First-principles data

Q: What does PET-OMAD-S (machine-learned potential) give for MgZnSi2N4 in Pc?
A: The formation energy is -1.12 eV/atom.

Q: What does LDA give for PbSi5C6 in P31m (remark: doubtful: it includes the strain energy of another functional's geometry)?
A: The formation energy is 0.08 eV/atom.

Q: What does PBE give for In4AlP5 in Imm2?
A: The formation energy is -0.30 eV/atom.

Q: What does PET-MAD-S 1.6 (machine-learned potential) give for Mo3InSe3 in P63/m?
A: The formation energy is -0.52 eV/atom.

Q: What does MACE-MPA-0 (machine-learned potential) give for Ge3Si3N8 in R-3m?
A: The formation energy is -0.44 eV/atom.

Task: estimate the PBE result for D022 zirconium trialuminide.
Answer: formation energy -0.47 eV/atom
As measured, ZrAl3 (D023 tetragonal (tI16), I4/mmm) has a formation enthalpy of -206.4 kJ/mol (298 K, solution calorimetry in liquid Al).

Q: What does PET-OMat-S (machine-learned potential) give for Pb3CdSn2Te4Se2 in Cmmm?
A: The formation energy is -0.37 eV/atom.

Q: What does r²SCAN give for HfZrN2 in C2/m?
A: The formation energy is -1.88 eV/atom.

Q: What does PBE give for W2Si3C5 in P3m1?
A: The formation energy is 0.20 eV/atom.

Task: estimate the PBE result for MnSnO3 in R3c (remark: not the ground state).
Answer: formation energy -1.50 eV/atom

Q: What does LDA give for Tl3Zn in Imm2 (remark: doubtful: it includes the strain energy of another functional's geometry)?
A: The formation energy is 0.16 eV/atom.

Q: What does PET-OMAD-S+D3(BJ) (machine-learned potential) give for WMoS2Te2 in Cm?
A: The formation energy is -0.57 eV/atom.

Q: What does SCAN give for MgZnO2 in Pmn21 (remark: doubtful: it includes the strain energy of another functional's geometry)?
A: The formation energy is -2.31 eV/atom.

Task: estimate the PBEsol result for TiSn3S4Te3Se in Cm.
Answer: formation energy -0.47 eV/atom

Q: What does PET-OMat-S (machine-learned potential) give for Hf2Sn2TeS3Se4 in P1?
A: The formation energy is -0.65 eV/atom.

Task: estimate the revPBE result for Sn2Pt2S3Se3Te2 in Pm (remark: doubtful: it includes the strain energy of another functional's geometry).
Answer: formation energy -0.25 eV/atom